SrAsH [R3m], -1.5% biaxial strain in the (0001) plane by DFT (PBEsol) -> onset of the high-absorption region (α ≥ 10/μm) 1.638 eV, reflectance (589 nm) 33.54 %, real refractive index (589 nm) 3.460, imaginary part of the refractive index at 589 nm 0.965, real refractive index (193 nm) 1.649, imaginary part of the refractive index at 193 nm 1.845
NbCr3C4 [Pm-3m] by PET-OMat-S (machine-learned potential) -> polycrystalline longitudinal elastic wave velocity v_l 7.186 km s⁻¹, transverse sound velocity v_t of the polycrystalline aggregate 4.254 km s⁻¹, Debye temperature Θ_D from the average sound velocity 661.0 K
Pb2CdSnSe2S2 [Pm], -0.8% biaxial strain in the (100) plane by DFT (PBEsol) -> E_strained − E_unstrained 0.856 meV per atom, mean in-plane stress (negative in compression) -0.639 GPa
Fe5CoRh2 [I4/mmm], -2.25% biaxial strain in the (001) plane, other dimensions held by HISS -> net magnetic moment μ 2.39 μB per atom
Si4GeSn3 [P3m1], +0.8% biaxial strain in the (0001) plane by r2SCAN meta-GGA -> volume 26.0 Å³ per atom
Hf3Co2Ru2Si5 [Pmm2] by r2SCAN meta-GGA -> volume 16.0 Å³ per atom
Al3B4Sb5As2 [Imm2] by PET-OMAD-S (machine-learned potential) (remark: without LO-TO splitting) -> highest-frequency Γ mode without LO–TO splitting 595 cm-1
YCo2Al2 [I4/mmm] by HSE06 hybrid DFT -> volume 15.7 Å³ per atom
La2C2P4ClF [Pm] by DFT (PBEsol) -> formation energy per atom -0.76 eV per atom
α-MgCl2 [R-3m] by rev-vdW-DF2 -> volume 22.1 Å³ per atom [measured: volume = 21.88 Å³/atom (diffraction)]
C3H9ISn [P21/m] by rVV10 (remark: without LO-TO splitting) -> highest-frequency Γ mode without LO–TO splitting 3075 cm-1
SrCaPd2Sn4Si2 [C2], on the lattice of SrCaPd2Ga4Si2 by optB88-vdW -> DOS within ~0.2 eV of E_F 0.409 states/eV per atom
Ag4SiGeS6 [Cm], at 2 GPa by DFT (PBEsol) -> hole effective mass (harmonic mean over directions) 0.846 m₀
C4H4S2 [P21] by DFT-LDA -> effective mass of electrons 4.35 m₀
ZrTa2Fe3 [P4/mmm], spins ferromagnetic by HSE06 hybrid DFT (remark: doubtful) -> volume 16.1 Å³ per atom
C12H18Cd2Cl4N6Te2 [P-1] by r2SCAN+D4 (remark: doubtful: it includes the strain energy of another functional's geometry) -> formation energy per atom -0.24 eV per atom